With PBE+D3, we obtain for stannic oxide (P6_222) an average volume per atom of 22.9 A^3/atom. In the lab, SnO2 (P42/mnm) shows a volume of 11.91 Å³/atom (diffraction).